Simulation summary

r2SCAN predicts that orthorhombic cobalt monogermanide (space group Pnma, orthorhombic) has a V/N of 13.1 A^3/atom.
HSE06 predicts that hexagonal CsZnSb (space group P63/mmc, hexagonal) has a calculated band-gap energy of 1.14 eV.
r2SCAN+rVV10 predicts that rhombohedral Na2LiDyCl6 (space group R3, rhombohedral) (remark: 4f levels left out) has a calculated direct band gap of 5.91 eV.
PBE gives full-Heusler Ni2NbGa a shear elastic modulus of 40 GPa and a tensile modulus of 112 GPa.
r2SCAN+rVV10 gives VAs2 (space group Immm) a heat of formation of -0.37 eV atom⁻¹.
PBE predicts that tetragonal silver orthosilicate (space group P42/n, tetragonal) has a V/N of 15.2 A^3/atom. Experimentally, Ag4SiO4 (P42/n) has a volume of 14.75 Å³/atom (diffraction).
r2SCAN predicts that tetragonal Ti4Ag (space group I4/mmm, tetragonal) (no spin) has a V/N of 17.2 A^3/atom.
r2SCAN+U gives Na3Fe5Mo2O10 (space group P-1) a crystallographic density D_x of 5.40 g/cm^3 and an E_compound − E_competing phases of 39 meV per atom.
r2SCAN predicts that Na3Au7Ga5 (space group C2) (no spin) has a heat of formation of -0.32 eV atom⁻¹.
r2SCAN+U gives rhombohedral Fe3O3(AsO4) (space group R3m, rhombohedral) a net magnetic moment μ of 0.00 Bohr magnetons per atom.
r2SCAN+rVV10 predicts that TeBr2Cl2 (space group I-42m) has a crystallographic density D_x of 3.77 g/cm^3, an E_compound − E_competing phases of 6 meV per atom and a cohesion energy of 2.21 eV atom⁻¹.
r2SCAN+rVV10 gives hexagonal KCd2Zn2Sb3 (space group P63/mmc, hexagonal) a shear elastic modulus of 16 GPa and a tensile modulus of 42 GPa.
diffusion Monte Carlo on cohesion (with LDA's fixed nodes, against r2SCAN+rVV10) predicts that monoclinic BaSb2O4 (space group C2/c, monoclinic) has a change in cohesive energy on going from DFT to diffusion QMC of -0.19 eV atom⁻¹.
r2SCAN predicts that orthorhombic LiBeH3 (space group Pnma, orthorhombic) has a crystallographic density D_x of 1.02 g/cm^3, an E_compound − E_competing phases of 115 meV per atom and a cohesion energy of 2.64 eV atom⁻¹.
r2SCAN+U predicts that tetragonal Tl2NiMnCl6 (space group P4/mmm, tetragonal) has a heat of formation of -1.27 eV atom⁻¹.
r2SCAN gives tetragonal CoNi7 (space group P4/mmm, tetragonal) a V/N of 10.5 A^3/atom.